{"compound": "Hf3ZrS8", "space_group": "P2/m, monoclinic", "system": "nanosheet, 1-layer-thick film", "method": "rev-vdW-DF2", "heat of formation [eV per atom]": -1.71}
{"compound": "La2YAlO6", "space_group": "P21", "method": "r²SCAN", "density [g cm⁻³]": 5.439, "mean nearest-neighbour (NN) spacing [Å]": 2.018, "lattice parameter a [Å]": 7.237, "b-axis length [Å]": 5.498, "c-axis length [Å]": 7.745, "cell angle beta (conventional cell) [°]": 104.0}
{"compound": "TiNbAlC", "space_group": "P-3m1, trigonal", "system": "Nb-site Zr (Zr_{Nb}), 25% Zr doping", "method": "r²SCAN", "lattice parameter a [Å]": 3.102, "c-axis length [Å]": 13.96, "average bond length at the dopant site (3 nearest neighbors) [Å]": 2.258, "relative variation of the volume per atom [%]": 2.277}
{"compound": "KLaRu2O6", "space_group": "Amm2", "system": "Ta substituting for Ru, 1 in 6", "method": "PBE0", "remark": "doubtful", "total magnetic moment per cell [Bohr magnetons]": 1}
{"compound": "wurtzite-derived MgGeN2 (100) surface", "system": "13.7 Å thick layer", "method": "PBE0@PBE", "electron affinity [eV]": 2.72}
{"compound": "Nb3As3IBr2", "space_group": "Cm, monoclinic", "method": "GGA-PBE", "density of electronic states g(E) within roughly 0.4 eV on either side of the Fermi level [states/eV per atom]": 0.562}
{"compound": "VW2Ge2Si4 (010) surface", "space_group": "Fmmm, orthorhombic", "system": "4.0 Å thick layer", "method": "GGA-PBE", "surface formation energy [J/m^2]": 1.89}
{"compound": "LuAl3", "space_group": "P63/mmc, hexagonal", "method": "MACE-MPA-0 (machine-learned potential)", "volume [Å³ per atom]": 18.7}
{"compound": "Si4Ge3C", "space_group": "P-43m, cubic", "method": "GGA-PBE", "heat of formation [eV per atom]": 0.22}
{"compound": "SnPtSSe3", "space_group": "Pm", "system": "sheet, 4 layers", "method": "GGA-PBEsol", "remark": "doubtful: the gap is so narrow that the bands may be inverted", "electron band mass [m0]": 0.60}
{"compound": "Ga3AlP2As2", "space_group": "R3m, rhombohedral", "method": "GGA-PBEsol", "lattice parameter a [Å]": 3.926, "c-axis length [Å]": 38.51, "density [g cm⁻³]": 4.341, "mean nearest-neighbour (NN) spacing [Å]": 2.385, "shortest nearest-neighbor distance [Å]": 2.352}
{"compound": "Ga8Te3SeS4", "system": "sheet", "method": "HSE", "remark": "doubtful", "valence band maximum below the vacuum level [eV]": 5.80}
{"compound": "Si2GeSn (11-20) surface", "space_group": "R3m, rhombohedral", "system": "H-terminated 8.2 Å slab", "method": "GGA-PBE", "calculated minimum direct energy gap [eV]": 1.130}
{"compound": "SrPbTiSnO6", "space_group": "R3m, rhombohedral", "method": "GW (G₀W₀@PBEsol)", "calculated E_gap [eV]": 3.95}
{"compound": "BaN2 (010) surface", "space_group": "C2/c, monoclinic", "system": "8.7 Å thick layer", "method": "optB88-vdW", "surface formation energy [J/m^2]": 0.87}
{"compound": "HfTiSe4", "space_group": "P-3m1", "method": "rev-vdW-DF2", "density of electronic states g(E) within roughly 0.4 eV on either side of the Fermi level [states/eV per atom]": 0.233}
{"compound": "Hf4SSe6Te", "space_group": "Pm, monoclinic", "system": "Se-site Cl (Cl_{Se}) (site 4 of 6), 1 out of 12", "method": "PBE+D3(BJ)", "substitution energy [eV]": -0.46}
{"compound": "PtPdSi", "space_group": "I-4m2", "system": "(100) surface, 12.1 Å film", "method": "GGA-PBEsol", "density of electronic states g(E) within roughly 0.2 eV on either side of the Fermi level [states/eV per atom]": 0.314}
{"compound": "B20 CoGe (001) surface", "system": "13.9 Å thick layer", "method": "revTPSS", "work function [eV]": 4.53}
{"compound": "NaSbSeTe", "space_group": "R3m, rhombohedral", "method": "MACE-MPA-0 (machine-learned potential)", "lowest zone-centre optic mode frequency (negative when imaginary) [cm-1]": 68.10}
{"compound": "MgZn7O8", "space_group": "Amm2, orthorhombic", "system": "neutral Zn vacancy (V_{Zn}) (site 2 of 4), 32 atoms/cell", "method": "r²SCAN", "mean outward relaxation of the nearest neighbours around the defect [Å]": 0.190, "maximum change in position of a host atom [Å]": 0.227}
{"compound": "TiTaSi2 (11-20) surface", "space_group": "R-3m, rhombohedral", "system": "5.4 Å thick layer", "method": "GGA-PBE", "mean nearest-neighbour (NN) spacing [Å]": 2.505, "film thickness (nucleus to nucleus) [Å]": 4.006, "shortest nearest-neighbor distance [Å]": 2.408}
{"compound": "Ta2O5", "space_group": "Cmmm, orthorhombic", "system": "neutral Ta vacancy (V_{Ta}), 28 atoms/cell", "method": "GGA-PBE", "mean outward relaxation of the nearest neighbours around the defect [Å]": -0.080, "maximum change in position of a host atom [Å]": 1.284}
{"compound": "CoPdNi", "system": "thin film exposing the (11-20) face, ca. 8 Å thick, outermost palladium exchanged for indium", "method": "r²SCAN", "density of electronic states g(E) within roughly 0.2 eV on either side of the Fermi level [states/eV per atom]": 0.901, "spin polarization P close to the Fermi level [%]": -62.92, "largest local magnetic moment (spin contribution) [Bohr magnetons]": 2.095}
{"compound": "InGa2AlSb4 (11-20) surface", "space_group": "P3m1, trigonal", "system": "4.4 Å thick layer", "method": "HSE06+D3(BJ)", "electron affinity [eV]": 3.57}
{"compound": "tetragonal PdO", "space_group": "P42/mmc", "measured": "volume = 12.23 Å³/atom (diffraction)", "method": "DFT-LDA", "volume [Å³ per atom]": 12.0}
{"compound": "NiAs-type MgTe", "space_group": "P63/mmc, hexagonal", "measured": "MgTe (F-43m): band gap = 3.6 eV", "method": "DFT-LDA", "calculated minimum direct energy gap [eV]": 2.028}
{"compound": "ScAl3O6", "space_group": "R3, rhombohedral", "system": "Sc-site Ti (Ti_{Sc}), 1 out of 4", "method": "PBEsol+U", "total magnetic moment per cell [Bohr magnetons]": 1, "largest local magnetic moment (spin contribution) [Bohr magnetons]": 0.890}
{"compound": "zinc-blende AlN", "system": "neutral Al vacancy (V_{Al}), 54 atoms/cell", "method": "GGA-PBE", "remark": "doubtful", "largest local magnetic moment (spin contribution) [Bohr magnetons]": 0.446}
{"compound": "MgZnSSe", "space_group": "P3m1", "method": "GGA-PBEsol", "static dielectric constant κ": 8.4}
{"compound": "CsSrCl3", "space_group": "Cmcm, orthorhombic", "method": "MACE-MPA-0 (machine-learned potential)", "volume [Å³ per atom]": 36.1}
{"compound": "rutile CrO2 (001) surface", "system": "7.2 Å thick layer", "method": "MACE-MPA-0 (machine-learned potential)", "surface formation energy [J/m^2]": 1.39}